Computed values

## Nb2Fe3Cu (P63/mmc, no. 194)
r2SCAN results
formation energy: -0.01 eV/atom

## K2LiIrCl6 (P-3m1)
r²SCAN + spin-orbit coupling results
r2SCAN gap with the coupling: 2.13 eV

## CsNO3 (caesium nitrate) (Pmmn, no. 59)
r2SCAN results
shear modulus: 9.9 GPa
Young's modulus: 25.5 GPa
Poisson ratio: 0.29
density: 3.69 g/cm³
hydrostatic bulk modulus: 19.1 GPa
universal anisotropy index: 1.1
experimental value: CsNO3 (P31): density 3.66 g/cm³ (298 K), bulk modulus 19.2 GPa

## BaPdGaSn (R3m)
r2SCAN results
states at the Fermi level: 0.53 per eV per atom

## NaLi5Cl6 (C2/m)
r2SCAN results
hole mass (along [101]): 1.9 m_e
hole mass (along [10−1]): 2.1 m_e
hole mass (along b): 2.3 m_e

## CdI2-type vanadium(II) iodide
r²SCAN+U+rVV10 results
gap slope with pressure: -43.0 meV/GPa
computed gap slope with log volume: 0.79 eV
computed least direct gap slope with log volume: 0.48 eV
log moment slope with log volume: 0.05
hydrostatic bulk modulus: 18.4 GPa
experimental value: bulk modulus 27.4 GPa

## NiTe2O5 (Pnma)
r²SCAN+U results
volume: 14.4 Å³/atom
experimental value: volume 14.20 Å³/atom (diffraction)

## YIn2Sn (P4/mmm)
r2SCAN results
electrons per atom (filled shells, Sn 5s): 1.4
band centre from the Fermi level (filled shells, Sn 5s): -7.22 eV
electrons per atom (filled shells, Sn 5p): 2.5
band centre from the Fermi level (filled shells, Sn 5p): -3.04 eV